First-principles data

In3VO7 [R3m], +1% biaxial strain in the (0001) plane
functional: TM
theoretical direct band gap: 2.748 eV

Al4B2P5Sb [P3m1]
functional: rMS-RPBEl
remark: doubtful
mean density of states in a window of roughly ±0.4 eV centred on EF: 0.109 states/eV per atom

gamma-MoC
functional: OFR2
V/N: 10.3 Å³/atom

Ta6MoW4Ru [Imm2]
functional: r2SCAN meta-GGA
V/N: 16.6 Å³/atom

Ti3Cu4 [I4/mmm]
functional: AM05
V/N: 13.5 Å³/atom
experimental value: volume = 13.86 Å³/atom (diffraction)

TiMo3Si2C6 [P3m1]
functional: r2SCAN meta-GGA
theoretical band-gap energy: 0.00 eV

IrAlO4 [I41md]
functional: DFT (PBEsol)
589 nm refractive index: 2.250
193 nm refractive index: 2.462

C14H4S12 [P21], -1.6% uniaxial strain along [100]
functional: HSE06+D3
maximum distance from S to its first-shell neighbors: 1.753 Å

HfNb2In [P4/mmm]
functional: SCAN
V/N: 19.4 Å³/atom

C15H7Cl2N4O2 [P21/c], at 1 GPa
functional: r2SCAN+D4
directionally averaged hole effective mass (harmonic mean): 0.964 m0

YAgCuIn [F-43m]
functional: HSE06 hybrid DFT
theoretical band-gap energy: 0.00 eV

In5AlAs6 [P3m1]
functional: HSE06 hybrid DFT
theoretical band-gap energy: 0.67 eV